Computed values

r²SCAN run on LiZn₂VMoO₈ [R3] finished: calculated least direct gap = 3.54 eV
HSE06 run on 2H delafossite AgAlO₂ finished: calculated least direct gap = 4.09 eV, calculated band gap with spin-orbit coupling = 2.84 eV [experiment: AgAlO2 (Pna21): optical gap = 2.8 eV (give or take 0.1, at an unstated temperature, by diffuse reflectance, on a powder)]
HSE06 run on CuZn₂AlS₄ [I-42m] finished: calculated least direct gap = 3.02 eV, density = 3.76 g/cm³, energy above competing phases = 1 meV/atom
r2SCAN+U+rVV10 run on Na₂Co₅O₁₀ [P-1] finished: calculated least direct gap = 1.62 eV
HSE06 run on B1 CdSe finished: calculated least direct gap = 1.91 eV, calculated band gap with spin-orbit coupling = 0.27 eV [experiment: CdSe (P63mc): band gap = 1.74 eV (300 K); CdSe (hexagonal, P63mc): band gap = 1.75 eV (293 K)]
HSE06 run on Cu₃TaSe₂S₂ [Cmm2] finished: calculated least direct gap = 3.15 eV
HSE06 run on Li3SrAlO4 [P-1] finished: calculated least direct gap = 6.35 eV
HSE06 run on Zn₂NCl [Pna2₁] finished: calculated least direct gap = 3.54 eV [experiment: band gap = 3.21 eV]
HSE06 run on Na2GeSe3 [P21/c] finished: calculated least direct gap = 2.67 eV [experiment: band gap = 2.6 eV (absorption edge in optical transmission)]
HSE06 run on InO [I4/mmm] finished: calculated least direct gap = 1.64 eV, calculated band gap with spin-orbit coupling = 1.64 eV
HSE06 run on Ag₂ZnSiO₄ [Pc] finished: calculated least direct gap = 2.34 eV, calculated band gap with spin-orbit coupling = 2.18 eV
r2SCANh run on Ga₂Ge₂O₇ [P2₁/c] finished: calculated least direct gap = 4.38 eV, density = 5.06 g/cm³, energy above competing phases = 54 meV/atom
HSE06 run on half-Heusler ScNiSb finished: calculated least direct gap = 1.55 eV, calculated band gap with spin-orbit coupling = 0.35 eV [experiment: band gap = 0.38 eV (Arrhenius fit of resistivity)]
HSE06 run on MgIn₂Te₄ [I-4] finished: calculated least direct gap = 2.03 eV
r²SCAN run on MgTe [Pnnm] finished: calculated least direct gap = 3.07 eV [experiment: MgTe (F-43m): band gap = 3.6 eV]
HSE06+D3 run on BaAgCuTe₂ [Pnma] finished: calculated least direct gap = 1.51 eV, calculated band gap with spin-orbit coupling = 1.22 eV, density = 7.13 g/cm³, energy above competing phases = 3 meV/atom